Simulation summary

Calculations on Tl5PbSi3 in C2/c with r2SCAN meta-GGA yield a volume of 27.1 Å3/atom.

Calculations on Ge2Si3Se5 in P21 with r2SCAN+rVV10 yield a volume of 26.1 Å3/atom.

With r2SCAN meta-GGA, we obtain for Cu₃Ni₂Fe₃ in P2/m a volume of 11.4 Å3/atom.

With r2SCAN meta-GGA, we obtain for GaYO₂ in R3̄m a volume of 15.4 Å3/atom.

With r2SCAN meta-GGA, we obtain for Al₂Si in P2₁/m a volume of 17.6 Å3/atom.

Calculations on CoCuBi₂O₆ in P1 with HSE06+D3 yield a volume of 12.3 Å3/atom.

Calculations on GaBa₂Se₃ in P2₁ with r2SCAN meta-GGA yield a volume of 31.4 Å3/atom.

In experiments on Ti2S (Pnnm), the volume is 14.72 Å³/atom (diffraction). Calculations on Ti2S in P-62m with r2SCAN meta-GGA yield a volume of 14.2 Å3/atom.